First-principles data

revPBE run on monoclinic CoZnO2 (Cm) finished: largest single-site spin moment (m_max) = 2.271 μ_B
HSEsol run on hexagonal manganese monotelluride (P6_3/mmc), uniaxially strained by -1% along [11-20] (remark: not the ground state) finished: largest single-site spin moment (m_max) = 4.265 μ_B [expt.: MnTe (P63/mmc): ordered moment = 4.62 μB (for Mn, at 2 K, by neutron diffraction, on a single crystal)]
PBE+U run on cubic Li12Mg16Eu (I-43m) finished: largest single-site spin moment (m_max) = 6.810 μ_B
DFT (PBEsol) run on NiAs-type chromium monoantimonide, ferromagnetic (0001) planes stacked antiferromagnetically finished: largest single-site spin moment (m_max) = 2.598 μ_B, total energy with respect to the ferromagnetically initialized calculation = -123.6 meV per Cr atom [expt.: CrSb (B8_1 (NiAs type), P63/mmc): ordered moment = 2.7 μB (for Cr, given as 2S, below Neel point, neutron diffraction)]
DFT (PBE) run on CsMnI3 (P63/mmc), +3% biaxial strain in the (0001) plane finished: largest single-site spin moment (m_max) = 4.229 μ_B, ΔE vs. the undeformed cell = 4.219 meV atom⁻¹, mean in-plane stress (negative in compression) = 0.536 GPa [expt.: unstrained CsMnI3 (P63/mmc): ordered moment = 3.7 μB (powder, for Mn, neutron diffraction)]
DFT (PBE) run on rhombohedral NaCrSe2 (R-3m) finished: largest single-site spin moment (m_max) = 2.829 μ_B [expt.: ordered moment = 2.3 μB (for Cr, neutron diffraction)]
revPBE run on cubic copper(II) gallate (Fd-3m), constrained to the MnGa2O4 lattice finished: largest single-site spin moment (m_max) = 0.562 μ_B
DFT (LDA) run on orthorhombic Cr2OSBr2 (Pmm2) finished: largest single-site spin moment (m_max) = 3.213 μ_B
DFT (PBE) run on rhombohedral SbFeNi2O6 (R3) finished: largest single-site spin moment (m_max) = 1.512 μ_B
hybrid DFT (HSE06) run on Cu2OSe (P-6m2) finished: largest single-site spin moment (m_max) = 0.319 μ_B
BLYP run on olivine lithium iron(II) phosphate, +1.5% strain along the [100] axis, no transverse cell relaxation (remark: not the ground state) finished: largest single-site spin moment (m_max) = 3.612 μ_B [expt.: unstrained LiFePO4 (olivine, Pnma): ordered moment = 3.8 μB (for Fe, neutron diffraction)]
DFT (r2SCAN) run on GdYBi2 (R-3m), on the lattice of GdYSb2 finished: largest single-site spin moment (m_max) = 7.067 μ_B